PET-OMat-S (machine-learned potential) gives MnRu5 (Amm2) a ΔE<sub>f</sub> of 0.00 eV/atom.
MACE-MPA-0 (machine-learned potential) gives ε-dititanium nitride (P4<sub>2</sub>/mnm) a ΔE<sub>f</sub> of -1.35 eV/atom. In the lab, it shows a formation enthalpy of -397.4 kJ/mol (handbook value quoted as experimental).
SCAN predicts that O<sub>6</sub>P<sub>2</sub>Ra (P-31m) has a ΔE<sub>f</sub> of -2.52 eV/atom.
SevenNet-l3i5 (machine-learned potential) predicts that Au9CuAg2 (Cmmm) has a ΔE<sub>f</sub> of 0.00 eV/atom.
DFT-PBEsol gives LuCoF<sub>5</sub> (lutetium cobalt fluoride) (C2/c) a ΔE<sub>f</sub> of -2.94 eV/atom.
SCAN+rVV10 predicts that MgHg<sub>2</sub>S<sub>3</sub> (magnesium mercury sulfide) (P-3m1) has a ΔE<sub>f</sub> of -0.56 eV/atom.
MACE-MPA-0 (machine-learned potential) predicts that Ca2PtO4 (Cmmm) has a ΔE<sub>f</sub> of -2.19 eV/atom.
SOGGA11 gives CrVMoN<sub>3</sub> (chromium vanadium molybdenum nitride) (P3m1) (remark: doubtful) a ΔE<sub>f</sub> of -0.59 eV/atom.
DFT-HSE06 predicts that Bi<sub>4</sub>Ga<sub>7</sub>P<sub>2</sub>Sb (R3m) (remark: doubtful: it includes the strain energy of another functional's geometry) has a ΔE<sub>f</sub> of -0.11 eV/atom.
SevenNet-l3i5+D3(BJ) (machine-learned potential) gives ScSbSe3 (P21/m) a ΔE<sub>f</sub> of -0.97 eV/atom.
PET-MAD-S 1.6 (machine-learned potential) predicts that the Zr-Sc-Ti-Sn compound ZrSc<sub>2</sub>Ti<sub>3</sub>Sn<sub>3</sub> (Amm2) (remark: doubtful: it relaxed to a cell whose proportions differ from the given one's by over 8%) has a ΔE<sub>f</sub> of -0.46 eV/atom.
DFT-r2SCAN gives the Pt-Ni compound Pt<sub>7</sub>Ni (Fm-3m) (remark: doubtful) a ΔE<sub>f</sub> of -0.05 eV/atom.
PET-OMat-S (machine-learned potential) gives the Ta-Pd compound TaPd<sub>2</sub> (Immm) a ΔE<sub>f</sub> of -0.46 eV/atom.
DFT-r2SCAN gives the Co-Pd-Ni compound Co<sub>3</sub>PdNi<sub>2</sub> (Amm2) a ΔE<sub>f</sub> of 0.02 eV/atom.
DFT-r2SCAN predicts that the Ag-Cu-In compound AgCu<sub>2</sub>In<sub>4</sub> (R-3m) has a ΔE<sub>f</sub> of -0.03 eV/atom.
DFT (LDA) gives Sn6Si3C (R3m) (remark: doubtful: it includes the strain energy of another functional's geometry) a ΔE<sub>f</sub> of 0.43 eV/atom.
OFR2 predicts that CsVAs2Se7 (C2) (remark: doubtful: it includes the strain energy of another functional's geometry) has a ΔE<sub>f</sub> of -0.39 eV/atom.
MACE-MPA-0+D3(BJ) (machine-learned potential) predicts that CdZn7O8 (P3m1) has a ΔE<sub>f</sub> of -1.51 eV/atom.
DFT-PBEsol predicts that ordered CdSiSb<sub>1.5</sub>P<sub>0.5</sub> (C2) has a ΔE<sub>f</sub> of 0.03 eV/atom.
r²SCAN+D3(BJ) gives AuS (gold monosulfide) (C2/m) a ΔE<sub>f</sub> of -0.15 eV/atom.
SevenNet-l3i5 (machine-learned potential) gives the La-Au-Cu compound LaAuCu<sub>2</sub> (Amm2) a ΔE<sub>f</sub> of -0.39 eV/atom.
rVV10 predicts that C<sub>16</sub>H<sub>8</sub>Br<sub>2</sub>P<sub>2</sub>O<sub>2</sub> (P2<sub>1</sub>/c) (remark: doubtful: the cells may differ in a second way, such as a distortion that only some of them made, so their differences needn't come from the stated change) has a ΔE<sub>f</sub> of -0.11 eV/atom.
SevenNet-l3i5 (machine-learned potential) predicts that Ba3SrZr2S4Te4 (Amm2) has a ΔE<sub>f</sub> of -1.73 eV/atom.
DFT (LDA) predicts that BP<sub>3</sub>Ta<sub>8</sub> (P422) (remark: doubtful: it includes the strain energy of another functional's geometry) has a ΔE<sub>f</sub> of -0.67 eV/atom.